Calculated properties

Measurements on unstrained NbAs (I41md) find a volume of 17.39 Å³/atom (diffraction). Within WC, niobium arsenide [I4₁md] (-2% biaxial strain parallel to (001)) is found to have a volume of 17.0 Å³ per atom.